Simulation summary

compound  symmetry  case  functional  remark  highest Γ-point phonon frequency [1/cm]  experiment
In3GaAl3As7  R3m  -  PET-OMAD-S+D3(BJ) (machine-learned potential)  without LO-TO splitting  372  -
ScTi3Si2  Fmm2  -  PET-OMat-S (machine-learned potential)  without LO-TO splitting  392  -
titanium copper boride TiCuB  R3m  -  PET-OMat-S (machine-learned potential)  without LO-TO splitting  959  -
CuC4N6  P42/mnm  -  PET-OMat-S+D3(BJ) (machine-learned potential)  without LO-TO splitting  2317  -
ordered CdSe0.125Te0.875  R3m  -  Stillinger-Weber (force field)  without LO-TO splitting  232  -
LaMnAl4 intermetallic  Pmma  -  PET-OMat-S (machine-learned potential)  without LO-TO splitting  424  -
In4Al3As4Bi3  R3m  -  PET-OMAD-S (machine-learned potential)  without LO-TO splitting  334  -
Mg2GeS4  Fd-3m  -  SevenNet-0 (machine-learned potential)  without LO-TO splitting  347  -
Ti6Co5Pd intermetallic  Immm  -  MACE-MPA-0 (machine-learned potential)  without LO-TO splitting  282  -
ReO3-type scandium trifluoride  -  -  DFT (PBEsol)  without LO-TO splitting  456  highest zone-centre phonon 520 cm⁻¹ (powder, infrared absorption band)
C4F12O5Sb2  C2/c  1 GPa  r2SCAN+D3(BJ)  without LO-TO splitting  1663  -
hafnium indium selenide HfInSe2  R-3m  -  PET-OMat-S (machine-learned potential)  without LO-TO splitting  227  -
yttrium gold telluride YAuTe2  P-3m1  -  DFT (PBEsol)  without LO-TO splitting  165  -
C17H10N5O8Te4  P-1  -  rVV10  without LO-TO splitting  3211  -
NbW4Mo  C2/m  -  HSE06 hybrid DFT  without LO-TO splitting  278  -
WPtCu  I4mm  -  PET-OMat-S (machine-learned potential)  without LO-TO splitting  210  -
Sr4Ga2C  I41/amd  -  SevenNet-l3i5 (machine-learned potential)  without LO-TO splitting  384  -
ordered SnTe0.25S1.75  P3m1  +3% (0001) biaxial strain, out-of-plane dimension fixed  r2SCAN+D3(BJ)  without LO-TO splitting  309  -
AuAgNi6In4  P3m1  -  MACE-MPA-0 (machine-learned potential)  without LO-TO splitting  206  -
silver palladium oxide Ag2PdO2  Immm  +2% (010) biaxial strain, out-of-plane dimension fixed  DFT-LDA  without LO-TO splitting  478  -
RbLiSe  P4/nmm  +2.4% uniaxial strain along [100], other dimensions held  rev-vdW-DF2  without LO-TO splitting  360  -
titanium cobalt boride TiCo3B2  P6/mmm  -  DFT (PBEsol)  without LO-TO splitting  750  -
niobium gallium carbide Nb6Ga2C  I4/mmm  -  PET-OMat-S (machine-learned potential)  without LO-TO splitting  698  -
CoCu8 intermetallic  I4/mmm  -  EAM (force field)  without LO-TO splitting  246  -
strontium neodymium ruthenium oxide Sr2NdRuO6  Fm-3m  -  SevenNet-l3i5 (machine-learned potential)  without LO-TO splitting  775  -
TiMnIrGe  F-43m  -  vdW-DF3-opt1  without LO-TO splitting  248  -
lutetium copper oxide LuCuO3  R-3c  -  SevenNet-l3i5 (machine-learned potential)  without LO-TO splitting  574  -
scandium indium sulfide Sc2InS  R-3m  -  DFT-LDA  without LO-TO splitting  385  -
Bi3InS2Te4  R3m  -  PET-OMat-S+D3(BJ) (machine-learned potential)  without LO-TO splitting  236  -
Ga2AlAs2Sb  P3m1  -  GAM  without LO-TO splitting  328  -
calcium zirconium tantalum oxide Ca2ZrTaO6  Fm-3m  -  SevenNet-l3i5 (machine-learned potential)  without LO-TO splitting  835  -
gallium aluminum arsenide Ga2AlAs3  Cm  -  MACE-MPA-0 (machine-learned potential)  without LO-TO splitting  329  -